DFT (r2SCAN) gives a nanosheet of GeSb2Te4 (-1% uniaxial strain in its plane, at right angles to a shortest lattice vector) a calculated band gap of 0.49 eV.

GW (G0W0@PBE) gives AlN (Fm-3m) a calculated band gap of 6.13 eV. In experiments on AlN (phase not stated), the band gap is 6.28 eV (5 K, direct, optical absorption).

GW (G0W0@PBE) predicts that Al2SeS (P-6m2) (on the lattice of Ga2SeS) has a calculated band gap of 1.92 eV.

mBJ gives Pb3ZrHf2O9 (Cmmm) a calculated band gap of 3.51 eV.

hybrid DFT (HSE06) gives antiperovskite Na3OCl (-1% biaxial strain in the (001) plane) a calculated band gap of 3.83 eV.

hybrid DFT (HSE06) gives trigonal HgCd2S2Se (P3m1, No. 156) a calculated band gap of 0.85 eV.

r²SCAN+D3(BJ) gives monoclinic ordered Ge0.25Si0.75O2 (P2/m, No. 10) a calculated band gap of 4.17 eV.

RPBE gives hexagonal InAlO3 (P63/mmc, No. 194) (on the lattice of InGaO3) a calculated band gap of 2.07 eV.

PBE+D3(BJ) predicts that rhombohedral CdSnS2 (R3m, No. 160) (+1.5% uniaxial strain along [1-100], other dimensions held) has a calculated band gap of 0.65 eV.

hybrid DFT (HSE06) predicts that Hf2ZrTiO8 (C222) (+1.5% biaxial strain in the (001) plane) has a calculated band gap of 4.66 eV.

GW (G0W0@PBEsol) predicts that orthorhombic ZrO2 (Pca21, No. 29) has a calculated band gap of 5.37 eV. Experiment gives ZrO2 (P21/c) a band gap of 5.5 eV.

LAK gives hexagonal W6ZnSiSe6 (P-6, No. 174) a calculated band gap of 0.00 eV.

PBEsol0 gives tetragonal BiTaO4 (I41/amd, No. 141) a calculated band gap of 4.60 eV. In experiments on BiTaO4 (phase not stated), the band gap is 2.6 eV.

PBE0 gives rhombohedral TlInV2O6 (R-3, No. 148) (R-3 order with 100% unlike pairs) a calculated band gap of 3.31 eV.

DFT (LDA) gives rhombohedral ordered ZnZr0.5Ti0.5O3 (R3, No. 146) a calculated band gap of 2.63 eV.

DFT-PBE gives rhombohedral Hf4C3N (R-3m, No. 166) (+1% biaxial strain in the (0001) plane) a calculated band gap of 0.00 eV.

DFT (r2SCAN) gives cubic LaAlO3 a calculated band gap of 4.03 eV. When LaAlO3 (R-3c) is measured, the band gap is 5.6 eV (single crystal, optical measurement).

PBE0@PBE predicts that tetragonal Pb2GaSbO6 (P4/mmm, No. 123) (-2% biaxial strain in the (100) plane) has a calculated band gap of 2.45 eV.

DFT (LDA) predicts that cubic ordered Ga0.5Al0.5N (F-43m, No. 216) has a calculated band gap of 2.88 eV.

HSE06@PBE gives rhombohedral Cs2ZnS2O6 (R-3m, No. 166) a calculated band gap of 5.48 eV.

LDA (VWN) gives monoclinic TiTa5Ru6 (P2/m, No. 10) (at 12 GPa) a calculated band gap of 0.00 eV.

PBE0 gives trigonal Li2SnN2 (P-3m1, No. 164) a calculated band gap of 3.90 eV.

GLLB-SC predicts that a nanosheet of CaBr2 (on the lattice of PbBr2) has a calculated band gap of 8.86 eV.

hybrid DFT (HSE06) gives monoclinic Ag6GeCrS8 (Pm, No. 6) (-2% biaxial strain in the (010) plane) a calculated band gap of 0.68 eV.